formula, symmetry, system, theory, volume per atom [Å³ per atom], expt.
Al (aluminum), -, P = 4.5 GPa, r2SCAN, 15.2, Al (Fm-3m) at ambient pressure: volume = 16.60 Å³/atom (diffraction)
Cd3GaN, Pm-3m, -, LAK, 20.6, -